Formula; Space group; System; experiment; Theory; V/N [Å³/atom]
B2 CoAl; Pm-3m; -; -; DFT (PBE); 11.6
W2Nb; I4/mmm; -; -; PBE+SOC; 16.7
CaCd2P2; P-3m1; -; volume = 22.28 Å³/atom (diffraction); DFT (PBEsol); 21.7
β-HgS; -; -; volume = 25.05 Å³/atom (diffraction); LAK; 27.6
CuIr; P4/mmm; -; -; r2SCAN meta-GGA; 13.1
Ca2ZnN2; I4/mmm; -; volume = 16.26 Å³/atom (diffraction); DFT (PBEsol); 15.6
rock-salt LiI; -; -; volume = 27.00 Å³/atom (diffraction); DFT (PBEsol); 25.7
fcc Ti; -; -; Ti (P63/mmc): volume = 17.64 Å³/atom (diffraction); r2SCAN meta-GGA; 17.3
perovskite KTaO3; -; at 5 GPa; KTaO3 (Pm-3m) at ambient pressure: volume = 12.69 Å³/atom (298 K, diffraction); DFT-LDA; 12.0
Al; Fm-3m; at 10 GPa; Al (Fm-3m) at ambient pressure: volume = 16.41 Å³/atom (diffraction); PBE+D4; 14.4
D022 NbAl3; -; at 5 GPa; -; r2SCAN meta-GGA; 15.2
rosiaite (PbSb2O6); -; at 12 GPa; PbSb2O6 (P-31m) at ambient pressure: volume = 14.49 Å³/atom (diffraction); DFT (PBEsol); 13.2
VSi3; I4/mmm; -; -; DFT (PBEsol); 12.7
rock-salt SrSe; Fm-3m; -3.6% biaxial strain in the (001) plane; unstrained SrSe (Fm-3m): volume = 30.23 Å³/atom (diffraction); optB88-vdW; 28.8
perovskite KMgF3; -; -; volume = 12.67 Å³/atom (diffraction); DFT (PBEsol); 12.7
Al3PAs2; P3m1; under biaxial strain of +1% in the (10-10) plane; -; DFT (PBEsol); 22.4
NaLi3Br4; Pm-3m; -; -; DFT (PBEsol); 21.6
Ti2RuAl; P4/mmm; -; -; MACE-MPA-0 (machine-learned potential); 15.1
NaSbF6; Fm-3m; at 10 GPa; NaSbF6 (Fm-3m) at ambient pressure: volume = 17.13 Å³/atom (diffraction); r2SCAN meta-GGA; 14.8
C15 LaRh2; Fd-3m; -; volume = 18.63 Å³/atom (diffraction); r2SCAN meta-GGA; 18.7
In3BP4; P-43m; -; -; DFT (PBEsol); 21.1
wurtzite BeO; P6_3mc; -; volume = 6.90 Å³/atom (diffraction); PET-MAD-S 1.6 (machine-learned potential); 6.8
cubic BAs; F-43m; -; volume = 13.63 Å³/atom (diffraction); MACE-MPA-0 (machine-learned potential); 13.9
ZrScN2; P4/mmm; superlattice with 1/1 periodicity; -; r2SCAN meta-GGA; 11.7